DFT results

## Pb2CdS2Se (space group Imm2), +2.25% shear strain between [001] and [100]
optB86b-vdW results
me*: 0.18 mₑ

## corundum-type indium oxide
GLLB-SC results
remark: doubtful: the differences between the cells may be largely numerical noise or rounding
me*: 0.23 mₑ
experiment: In2O3 (Ia-3): electron mass = 0.3 m_e (crystalline)

## C₂H₈FN₄O₄P (space group Cc, #9), uniaxial strain ε = -2.4% along [001]
HSE06+D3 results
volume: 9.1 Å³ per atom
experiment: unstrained C2H8FN4O4P (Cc): volume = 9.40 Å³/atom (120 K, diffraction)

## Ru₂Mn (space group P3̄m1, #164)
HISS results
remark: not the ground state
magnetic moment: 1.09 μB/atom

## EuGe2-type barium disilicide, uniaxial strain ε = -1.6% along [112̄0]
SevenNet-l3i5 (machine-learned potential) results
strain energy Es: 0.869 meV atom⁻¹
longitudinal stress in uniaxial tension (+) or compression (−): -0.683 GPa

## PtSbSe (space group P3m1, #156)
DFT (r2SCAN) results
remark: without LO-TO splitting
top zone-centre optical mode: 179 cm-1

## 2H-tantalum diselenide (space group P6₃/mmc, #194), uniaxial strain ε = -3% along [112̄0]
optB88-vdW results
DOS within ~0.2 eV of EF: 0.811 states/eV per atom

## Tl₃AlSn₄ (space group Cmmm, #65)
MS-PBEl results
remark: doubtful
DOS within ~0.2 eV of EF: 0.388 states/eV per atom